Simulation summary

Task: estimate the WC result for CuGa5Se8 [P-42m] (-3.6% uniaxial strain along [110]).
Answer: computed energy gap 0.28 eV

Q: What does PBEsol give for HfTi3O8 [P-4m2] (+0.5% biaxial strain in the (100) plane)?
A: The cell volume per atom is 12.0 Å3/atom.

Task: estimate the RPBE result for Co4HfNbSi4 [Cmmm].
Answer: cell volume per atom 13.4 Å3/atom

Q: What does PBEsol give for CdZnSSe [Pmm2] (at 1.5 GPa) (remark: doubtful)?
A: The static dielectric constant ε0 is 10.1.

When InN (F-43m) is measured, the highest zone-centre phonon is 457 cm⁻¹ (film, Raman scattering).
Q: What does PBE+rVV10L give for rock-salt InN [Fm-3m] (at 12 GPa) (remark: without LO-TO splitting)?
A: The highest-frequency Γ mode without LO–TO splitting is 327 cm^-1.

Task: estimate the LDA result for HgBi2TiO6 [P4mm].
Answer: computed lowest direct bandgap 2.056 eV

Task: estimate the GW (G0W0 from PBE) result for Al5InAs6 [Cm].
Answer: computed lowest direct bandgap 2.157 eV

Task: estimate the WC result for TiNbCN [P4/mmm] (remark: without LO-TO splitting).
Answer: highest-frequency Γ mode without LO–TO splitting 615 cm^-1

Task: estimate the PET-MAD-S 1.6 (machine-learned potential) result for InGaN2 [P3m1] (-0.75% uniaxial strain along [1-100]).
Answer: lowest zone-centre optic mode frequency (negative when imaginary) 110.9 cm^-1

Task: estimate the PBE result for HfSnS3O [Cm] (+3.6% uniaxial strain along [010]).
Answer: computed lowest direct bandgap 0.485 eV

Task: estimate the PET-MAD-S 1.6 (machine-learned potential) result for ZnSnSSe [P4/mmm].
Answer: lowest zone-centre optic mode frequency (negative when imaginary) -120.8 cm^-1

When Cd0.6Mg0.4Te (alloy, F-43m) is measured, the band gap is 2.35 eV (film, 5 K).
Task: estimate the revTPSS result for Mg2Cd3Te5 [R3m] (-1% uniaxial strain along [0001]).
Answer: computed energy gap 1.39 eV